r²SCAN+rVV10 gives Cu$_5$InTe$_4$ (copper indium telluride) (P1) a ΔE$_f$ of -0.14 eV/atom. In experiments on WNi4 (alloy, Fm-3m), the Young's modulus is 253 GPa (film, nanoindentation). DFT (r2SCAN) gives D1a WNi$_4$ an elastic shear modulus of 106 GPa and a Young's modulus E of 279 GPa. DFT (r2SCAN) predicts that Fe$_4$TlSb$_{12}$ (iron thallium antimonide) (Im$\bar{3}$) has a largest local moment of 1.74 Bohr magnetons, a volume magnetization μ$_{0M}$ of 0.00 T, a magnitude of the spin polarisation of the Fermi-level density of states of 0.00 % and an energetic preference for ferromagnetism over the lowest-lying alternative ordering of -72 meV per magnetic atom. r²SCAN+rVV10 gives Pd$_6$AuHg$_9$Te$_2$ (palladium gold mercury telluride) (P$\bar{4}$m2) a ΔE$_f$ of -0.17 eV/atom. DFT (r2SCAN) gives a (110)-oriented surface of FeCoSb (iron cobalt antimonide) (F$\bar{4}$3m) an electron work function of 4.44 eV. r²SCAN+rVV10 predicts that Na3SmSb2 (Ia-3) has a theoretical density of 3.93 g cm⁻³ and a signed distance to the hull of all other phases (positive above) of 65 meV/atom. DFT (r2SCAN) predicts that WCo$_2$B (tungsten cobalt boride) (Cmcm) has a K$_0$ of 340 GPa. DFT (r2SCAN) gives Ti$_{14}$SiO$_{30}$ (P$\bar{4}$2m) a cell volume per atom of 12.5 Å³/atom. DFT (r2SCAN) gives intermetallic TaMn (P4/nmm) a ΔE$_f$ of 0.03 eV/atom. r²SCAN+U predicts that β-MnB$_4$O$_7$ has a cell volume per atom of 7.8 Å³/atom. DFT (r2SCAN) predicts that CoGa2Al (Cmcm) has an elastic shear modulus of 59 GPa and a Young's modulus E of 152 GPa. r²SCAN+rVV10 predicts that Bi$_2$CuAlS$_5$ (bismuth copper aluminum sulfide) (Cmc2$_1$) has a cell volume per atom of 22.0 Å³/atom. hybrid DFT (HSE06) predicts that Cu2RuO5 (P2/m) (remark: the magnetic order is undecided) has a magnetization M of 0.12 Bohr magnetons per atom. DFT (r2SCAN) gives W$_3$BC$_2$ (P$\bar{6}$m2) a ΔE$_f$ of -0.06 eV/atom. DFT (r2SCAN) gives K$_3$CuSb$_2$ (potassium copper antimonide) (C2/c) a theoretical density of 3.16 g cm⁻³, a signed distance to the hull of all other phases (positive above) of 125 meV/atom and a cohesive energy of 2.28 eV/atom. revTPSS predicts that TaReB (tantalum rhenium boride) (Pmma) has a magnetization M of 0.00 Bohr magnetons per atom.